- hexagonal CsMgCl3 (space group P63/mmc), -0.75% uniaxial strain along [0001]: r2SCAN+rVV10 orientationally averaged effective hole mass (harmonic average) 1.813 mₑ, elastic strain energy 0.413 meV per atom, uniaxial normal stress (compression negative) -0.487 GPa
- InAlO3 (space group No. 155), (11-20) plane strained biaxially by +1.6%, remaining dimensions unchanged: HSE06@PBE calculated smallest direct gap 4.206 eV
- ordered Nb0.5Ta0.5Si (space group No. 65): PBEsol mean Fermi velocity ⟨vF⟩ 7.346 10⁵ m/s
- SrMgO2 (space group No. 62): PBEsol (remark: doubtful: this method may have relaxed the cell to another structure than the given one) formation energy -2.93 eV per atom
- ScGe2SbS5, isolated sheet: RPBE calculated smallest direct gap 0.918 eV
- SnS2 (space group P42/mnm): PBEsol (remark: without LO-TO splitting) maximum zone-center phonon frequency (no LO-TO splitting) 359 cm^-1; vs lab value: SnS2 (P-3m1): highest zone-centre phonon 339 cm⁻¹ (single crystal, room-temperature far-infrared reflectivity)
- HgVAl4Se8 (space group No. 216): PBE calculated bandgap 0.00 eV
- ordered PbSe0.2Te0.8 (space group No. 166), -3% axial strain in the [11-20] direction: PBEsol (remark: doubtful: the gap is so narrow that the bands may be inverted) average electron effective mass 0.12 mₑ
- ordered W0.5Mo0.5O3 (space group No. 4), -1.5% axial strain in the [010] direction: PW91 orientationally averaged effective hole mass (harmonic average) 1.712 mₑ
- Mn2PtPd5 (space group No. 123): LDA calculated bandgap 0.00 eV
- TiC3O8 (space group C2/m): LDA (remark: doubtful: the gap is so narrow that the bands may be crossed or inverted) calculated smallest direct gap 0.144 eV
- Ga4Te2SeS (space group No. 156), biaxially strained by +1.2% in the (0001) plane: LDA elastic strain energy 2.267 meV per atom, direction-averaged in-plane stress σip (positive for tension) 1.163 GPa
- ordered Ga0.5Al0.5N (space group No. 156), P3m1 configuration, 33% heteroatomic pairs: PBE relative energy vs. the P3m1 ordering with 17% heteroatomic pairs 0.876 meV per atom
- In3Al3P3Sb2As (space group No. 38): PBE formation energy -0.28 eV per atom
- Ag2TaNbO6 (space group No. 146), biaxially strained by +1% in the (0001) plane: MACE-MPA-0 (machine-learned potential) elastic strain energy 1.729 meV per atom, direction-averaged in-plane stress σip (positive for tension) 2.154 GPa
- CdCl2 (space group No. 166), -1% axial strain in the [11-20] direction: PBE+D3(BJ) V/N 24.9 Å³/atom; vs lab value: unstrained CdCl2 (R-3m): volume 24.94 Å³/atom (diffraction)
- In2GaSb3 (space group No. 44), -0.8% axial strain in the [010] direction: PBEsol unit cell dimension a 4.507 Å, b-axis length 13.40 Å, c 6.392 Å, density ρ 5.720 g cm⁻³, average nearest-neighbor distance 2.701 Å, shortest Sb nearest-neighbour distance 2.642 Å
- Ca2TiSnO6 (space group No. 123): LDA minimum optical phonon frequency ω_min at the Γ point (imaginary modes negative) -229.6 cm^-1
- orthorhombic tridymite (SiO2) (space group C2221): MACE-MPA-0 (machine-learned potential) formation energy -2.98 eV per atom; vs lab value: SiO2 (alpha, P3121): formation enthalpy -910.94 kJ/mol (298 K)
- Ba2NiSn2O7 (space group P1): PBE+U net magnetization 0.17 Bohr magnetons per atom
- HfSnS2Se2, isolated sheet: HSE06 calculated bandgap 0.19 eV
- Cs2AgSbBr6 double perovskite (space group No. 225), biaxially strained by -3% in the (001) plane: r2SCAN V/N 34.2 Å³/atom
- ordered Sn0.5Ge0.5 (space group No. 186): LDA arithmetic mean of the Voigt and Reuss shear moduli 35.86 GPa, Young's modulus (Voigt–Reuss–Hill average) 88.61 GPa, C11 107.6 GPa, C12 31.80 GPa, C13 24.59 GPa, C33 125.6 GPa
- PbTa3C2Ge2 (space group Cmm2): PBE electronic DOS in a window of about ±0.2 eV centered on the Fermi energy 0.633 states/eV per atom